Simulation summary

zinc blende InN | DFT-PBEsol | volume 15.5 Å³/atom; vs lab value: InN (P63mc): volume = 15.39 Å³/atom (diffraction)
W$_2$MoO$_9$ in #65 | DFT-PBE | volume 15.2 Å³/atom
In$_3$AlGa$_2$N$_6$ in #12 | PET-OMat-S (machine-learned potential) | volume 11.2 Å³/atom
TaP in #194 | PET-OMAD-S (machine-learned potential) | volume 15.4 Å³/atom